Ga₄VO₈ in No. 12 by r²SCAN+U → ΔEf -2.24 eV atom⁻¹
Mn₃TiO₆ in No. 146 by r²SCAN+rVV10 → ΔEf -2.49 eV atom⁻¹
Sc₆FeHg₂ in No. 189 by PBEsol → ΔEf -0.30 eV atom⁻¹
MgV₂O₆ (magnesium metavanadate) in No. 5 by r²SCAN → ΔEf -2.62 eV atom⁻¹ [observed: MgV2O6 (C2/m): formation enthalpy = -2200 kJ/mol, or -2.534 eV/atom (298 K, Kubaschewski's thermochemical tables)]
Pa2NiPTe in P63/mmc by r²SCAN → ΔEf -1.02 eV atom⁻¹
TiMnRh2 in P4/mmm by r²SCAN → ΔEf -0.75 eV atom⁻¹
Ni₃TeO₆ (nickel orthotellurate) in No. 148 by r²SCAN → ΔEf -1.17 eV atom⁻¹ [observed: Ni3TeO6 (R3): formation enthalpy = -1265 kJ/mol (powder, 298 K, transpiration vapour pressure)]
YTa₂C₃ in No. 164 by r²SCAN → ΔEf -0.67 eV atom⁻¹
Cs₂TlBiBr₆ in No. 12 by r²SCAN+rVV10 → ΔEf -1.36 eV atom⁻¹
KCd₄P₃ in No. 123 by PBE → ΔEf -0.18 eV atom⁻¹
ThZrFe₄ in No. 216 by r²SCAN → ΔEf 0.04 eV atom⁻¹
NaLuO₂ in No. 166 by r²SCAN → ΔEf -3.06 eV atom⁻¹
Na₃Pd₂Sb in No. 38 by r²SCAN → ΔEf -0.33 eV atom⁻¹
YCrFeGe₂ in No. 119 by r²SCAN → ΔEf -0.44 eV atom⁻¹
La2NiMnO6 in P21/c by r²SCAN → ΔEf -2.84 eV atom⁻¹
Ti₄Ta₃V in No. 229, nonmagnetic calculation by r²SCAN → ΔEf 0.17 eV atom⁻¹